Simulation summary

With DFT-LDA, we obtain for a (0001) film of Ag (~14 Å thick, outermost Ag replaced by Fe) (remark: doubtful) a net magnetization of 1.01 μB/atom.
Calculations on Al1 Te4 V1 (P2/m) with PBE+D3(BJ) yield a net magnetization of 0.15 μB/atom.
Calculations on the ordered FeSe$_{0.5}$Te$_{0.5}$ (100) surface (Pmmn) (5.8 Å thick film) with DFT (PBEsol) yield a net magnetization of 0.79 μB/atom.
With r2SCAN+rVV10, we obtain for MnPtSb (F-43m) a net magnetization of 1.39 μB/atom. When MnPtSb (F-43m) is measured, the saturation moment per atom is 1.36 μB (polycrystal, 100 K, magnetometry).
With rev-vdW-DF2, we obtain for a sheet of CdI2-type FeBr$_{2}$ (3L) a net magnetization of 1.33 μB/atom.
Calculations on the (001) surface of PdNi2 (C2/c) (6.3 Å film) with DFT (PBEsol) yield a net magnetization of 0.61 μB/atom.
Calculations on a sheet of ordered TiCl$_{1.5}$Br$_{1.5}$ (R3) (2L) with PBE+D3(BJ) yield a net magnetization of 0.25 μB/atom.
With DFT (PBEsol), we obtain for Co1 Pd1 (P$\bar{6}$m2) a net magnetization of 1.12 μB/atom. Experimentally, Co1 Pd1 (Fm-3m) has a saturation moment per atom of 1.16 μB (extrapolated to 0 K and infinite field, magnetic induction).
With DFT (PBEsol), we obtain for the Co3 Ni2 (001) surface (C2/m) (11.6 Å thick film) a net magnetization of 1.32 μB/atom.
With DFT (PBE), we obtain for the (010) surface of TaTiO4 (Cmmm) (3.4 Å film) a net magnetization of 0.17 μB/atom.
With DFT-LDA, we obtain for Cr1 Se2 Ti1 (P$\bar{3}$m1) a net magnetization of 0.77 μB/atom.
Calculations on L12 Pt$_{3}$Mn (Pm$\bar{3}$m) with DFT-LDA yield a net magnetization of 1.06 μB/atom. Experimentally, it has a saturation moment per atom of 1.01 μB.
With PW91, we obtain for the (100) surface of TiVO4 (Cmmm) (13.0 Å film) a net magnetization of 0.17 μB/atom.
With DFT (PBE), we obtain for the Co1 Mo1 Ta2 (110) surface (Fm$\bar{3}$m) (8.9 Å thick film) a net magnetization of 0.12 μB/atom.
Calculations on a sheet of CuScAsCl (R3m) (2 layers) with PBE+D3(BJ) yield a net magnetization of 0.15 μB/atom.
With AM05, we obtain for the Co1 Fe1 (010) surface (P2$_{1}$/m) (7.9 Å thick film) a net magnetization of 2.21 μB/atom.